Calculated properties

W2V2STe7 (P3m1), +2% (0001) biaxial strain
functional: r²SCAN+rVV10
magnetic moment: 0.17 Bohr magnetons per atom

Mn5HgSe3Te3 (P3m1)
functional: TM
magnetic moment: 2.07 Bohr magnetons per atom

VSnTeS2Se (Cm), on the lattice of NbSnTeS2Se
functional: r²SCAN+rVV10
magnetic moment: 0.19 Bohr magnetons per atom

Mn2NiO8 (P-3), spin-parallel state
functional: DFT-HSE06
magnetic moment: 0.18 Bohr magnetons per atom

Ba2MnB2O6 (C2/m), magnetic ordering: ferromagnetic
functional: vdW-DF-cx
magnetic moment: 0.45 Bohr magnetons per atom

Sc3CoPt2 (P4/mmm)
functional: PBEsol+SOC
magnetic moment: 0.06 Bohr magnetons per atom

Ta3NiO8 (Cm)
functional: DFT-r2SCAN
magnetic moment: 0.17 Bohr magnetons per atom

CrSn (P213), constrained to the CrGe lattice
functional: DFT-PBEsol
magnetic moment: 0.34 Bohr magnetons per atom

CoNi7 (P-6m2)
functional: DFT-r2SCAN
magnetic moment: 0.88 Bohr magnetons per atom

Hf2CrMn (Fm-3m)
functional: DFT-PBEsol
magnetic moment: 0.63 Bohr magnetons per atom

CrNi3 (Pmmm)
functional: PBEsol+SOC
remark: doubtful
magnetic moment: 0.10 Bohr magnetons per atom

Sc2TiBiO6 (R3)
functional: DFT (LDA)
magnetic moment: 0.08 Bohr magnetons per atom

CoCu (P-3m1)
functional: MVS
magnetic moment: 0.90 Bohr magnetons per atom

FeRhIr4 (Amm2)
functional: DFT (LDA)
magnetic moment: 0.38 Bohr magnetons per atom

Ca3RuFe2O9 (P4/mmm)
functional: DFT-PBEsol
magnetic moment: 0.49 Bohr magnetons per atom

MnSe (P-3m1), +2% (0001) biaxial strain, out-of-plane dimension fixed
functional: DFT-r2SCAN
magnetic moment: 0.00 Bohr magnetons per atom

Re7Fe (Fm-3m)
functional: LDA (VWN)
magnetic moment: 0.03 Bohr magnetons per atom

CoPt2Ni8 (C2/m), +1% (010) biaxial strain, out-of-plane dimension fixed
functional: DFT-PBEsol
magnetic moment: 0.70 Bohr magnetons per atom

Co3Ni3Pt2 (Pmmm)
functional: DFT-PBEsol
magnetic moment: 1.03 Bohr magnetons per atom

Ni5Ge (C2/m), constrained to the Pd5Ge lattice
functional: DFT-r2SCAN
magnetic moment: 0.49 Bohr magnetons per atom

MgFe2Pd9 (I4/mmm), ordered I4/mmm structure with 67% unlike-atom pairs
functional: DFT-r2SCAN
magnetic moment: 0.77 Bohr magnetons per atom

CrRuFeGa (F-43m), constrained to the CrRuFeAl lattice
functional: LAK
magnetic moment: 0.91 Bohr magnetons per atom

isoferroplatinum (FePt3), under uniaxial strain of -0.8% in the [111] direction
functional: DFT-PBEsol
remark: not the ground state
magnetic moment: 1.06 Bohr magnetons per atom
measured: unstrained Fe0.25Pt0.75 (alloy, Fm-3m): saturation moment per atom = 0.94 μB (4.2 K, magnetization)

ε-Co (P4132), -3% (110) biaxial strain
functional: DFT-r2SCAN
magnetic moment: 1.79 Bohr magnetons per atom
measured: unstrained Co (hexagonal, P63/mmc): saturation moment per atom = 1.71 μB (low temperature)